Computed values

Within PBE, Nb4TiC2N3 [P-6m2] is found to have a calculated energy gap of 0.00 eV.

When Al2O3 (θ, C2/m) at ambient pressure is measured, the band gap is 7.4 eV. θ-Al2O3 (at 2.5 GPa) was studied in PBEsol, where its calculated energy gap equals 4.56 eV.

Within GW (G0W0@PBE), rhombohedral Li2TaNbO6 [#148] is found to have a calculated energy gap of 4.03 eV.

Within optB88-vdW, orthorhombic Mo2SSe3 [#31] is found to have a calculated energy gap of 0.80 eV.

A two-dimensional crystal of GeSe (+1.6% uniaxial strain in its plane, at right angles to a shortest lattice vector, other dimensions held) was studied in LAK, where its calculated energy gap equals 2.58 eV.

Measurements on CaS (Fm-3m) find a band gap of 4.43 eV (NaCl structure, 2 K, indirect, X-Gamma). rock-salt CaS [Fm-3m] was studied in HSE06, where its calculated energy gap equals 3.46 eV.

Within HSE06, rhombohedral KLaSTe [#160] is found to have a calculated energy gap of 2.42 eV.

In the lab, CsSb (P212121) shows a band gap of 0.8 eV. hexagonal CsSb [#194] was studied in LDA, where its calculated energy gap equals 0.00 eV.

monoclinic ZrGe2SiO8 [#5] (-1.5% biaxial strain in the (001) plane) was studied in HSE06@PBE, where its calculated energy gap equals 6.28 eV.

Measurements on unstrained HfSiO4 (amorphous) find a band gap of 6.0 eV. orthorhombic HfSiO4 [#65] (+4.5% shear strain between [010] and [100]) was studied in GW (G0W0@PBE), where its calculated energy gap equals 3.88 eV.

Na4Br3Cl [Pm-3m] (at 0.5 GPa) was studied in LDA, where its calculated energy gap equals 4.09 eV.

rhombohedral ScInN2 [#166] (-1.2% biaxial strain in the (0001) plane) was studied in PBE, where its calculated energy gap equals 1.77 eV.

In the lab, In0.5Ga0.5N (alloy, wurtzite, P63mc) shows a band gap of 1.75 eV (film, 295 K, optical absorption). Within GW (G0W0@PBE), monoclinic InGaN2 [#8] is found to have a calculated energy gap of 1.06 eV.

trigonal ScInAl2O6 [#164] (+2% uniaxial strain along [11-20]) was studied in HSE06, where its calculated energy gap equals 4.53 eV.

orthorhombic LaCoAl2 [#65] (+3% biaxial strain in the (001) plane, other dimensions held) was studied in PBEsol, where its calculated energy gap equals 0.00 eV.

Within PBEsol, triclinic MgTiS3 [#1] (+2.25% shear strain between [100] and [010]) (remark: doubtful: the gap is so narrow that the bands may be crossed or inverted) is found to have a calculated energy gap of 0.11 eV.

Within GW (G0W0@PBE), orthorhombic FeTeS [#31] (+2.25% shear strain between [001] and [100]) is found to have a calculated energy gap of 0.70 eV.

monoclinic GeSiO4 [#7] (+3% biaxial strain in the (001) plane, other dimensions held) was studied in PBE0@PBE, where its calculated energy gap equals 7.32 eV.

Within HSE06@PBE, tetragonal WSiO4 [#119] is found to have a calculated energy gap of 2.30 eV.

Within HSE06@PBE, orthorhombic Pb2BiTaO6 [#38] is found to have a calculated energy gap of 2.37 eV.

monoclinic GaAlB2N4 [#8] was studied in HSE06@PBE, where its calculated energy gap equals 5.45 eV.

tetragonal TaNbPt6 [#123] was studied in r2SCAN, where its calculated energy gap equals 0.00 eV.

Experiment gives FeSi (P213) at ambient pressure a band gap of 0.04 eV (approximate, correlated semiconductor, low-temperature gap). B20 FeSi (at 4 GPa) was studied in GW (G0W0@PBE) (remark: doubtful: the step to a band edge, which was taken from another method's bands, may not hold here), where its calculated energy gap equals 0.20 eV.

Zn3S2Se [P3m1] (+2.4% biaxial strain in the (11-20) plane) was studied in HSE06@PBE, where its calculated energy gap equals 2.10 eV.

trigonal Ga2AlB3N6 [#156] was studied in GW (G0W0@PBEsol), where its calculated energy gap equals 4.10 eV.

Within PBEsol, hexagonal EuTl2 [#194] is found to have a calculated energy gap of 0.00 eV.

In the lab, YScO3 (phase not stated) shows a band gap of 5.8 eV (film, co-sputtered on Ge). rhombohedral YScO3 [#167] was studied in r2SCAN, where its calculated energy gap equals 4.40 eV.

ZrTiC2 [P-6m2] was studied in r2SCAN, where its calculated energy gap equals 0.00 eV.

trigonal AlAsO4 [#152] (on the lattice of AlPO4) was studied in LAK, where its calculated energy gap equals 5.11 eV.

trigonal Ge11Sn [#156] was studied in r2SCAN, where its calculated energy gap equals 0.00 eV.

Within HSE06@PBE, hexagonal WMoTe4 [#187] (+2.4% shear strain between [1-100] and [0001]) is found to have a calculated energy gap of 1.11 eV.

monoclinic AlGaV2Se8 [#5] (+0.75% biaxial strain in the (001) plane) was studied in PBE0+D3(BJ)-ATM, where its calculated energy gap equals 1.60 eV.